formula & space group & system & expt. & theory & remark & result \\
\hline
titanium vanadium silicide Ti$_3$VSi$_4$ & Pmmm & +1.5% equibiaxial strain in (010) & - & MACE-MPA-0 (machine-learned potential) & - & E$_{strain}$ 3.064 meV atom⁻¹; average in-plane normal stress (+ tensile, − compressive) 1.928 GPa \\
A-lanthanum oxide & - & - & La2O3 (Ia-3): volume 18.62 Å³/atom (diffraction) & vdW-DF & - & volume 17 Å³ per atom \\
indium scandium oxide InScO$_3$ & P6$_3$/mmc & - & - & SevenNet-0 (machine-learned potential) & - & lowest zone-centre optic mode frequency (negative when imaginary) 66.92 cm^-1 \\
intermetallic CoFe$_3$ & P4/mmm & +1.5% (001) biaxial strain, out-of-plane dimension fixed & - & PBEsol & - & average nearest-neighbor distance ⟨d$_{NN}$⟩ 2.448 Å; d$_{min}$(Co–first shell) 2.446 Å; d$_{max}$ from Co to its first coordination shell 2.446 Å \\
strontium aluminum zirconium oxide SrAl$_2$ZrO$_6$ & R32 & - & - & revTPSS & doubtful & direction-averaged hole mass m$_h$ (harmonic mean) 1.880 m_0 \\
titanium dioxide & Pnma & - & TiO2 (phase not stated): formation enthalpy -3.151 eV/atom (298 K) & SevenNet-0 (machine-learned potential) & - & formation energy -3.1 eV per atom \\
SnHfSi2O8 & Imm2 & - & - & BLYP & - & conduction-band effective mass 0.35 m_0 \\
cubic perovskite barium bismuthate & - & - & - & vdW-DF2 & - & electronic DOS in a window of about ±0.2 eV centered on the Fermi energy 0.198 states/eV per atom; energy relative to the C2/m phase 43.58 meV atom⁻¹ \\
praseodymium titanium oxide PrTiO$_3$ & R$\bar{3}$c & -2% equibiaxial strain in (0001) & unstrained PrTiO3 (phase not stated): saturation moment per atom 0.1 μB (4.2 K, net moment of non-collinear magnetic structure, magnetization) & PBE & - & magnetic moment 0.5 μB per atom \\
ferroelectric LiTaO3 & R3c & +1% uniaxial strain along [11-20] & - & PBEsol & - & conduction-band effective mass 0.93 m_0 \\
intermetallic Co$_5$PtNi$_4$ & P3m1 & - & - & PBE & doubtful: it includes the strain energy of another functional's geometry & formation energy 0.1 eV per atom \\
Pb2ZrSnO6 & Amm2 & - & - & PBEsol & - & formation energy -2.0 eV per atom \\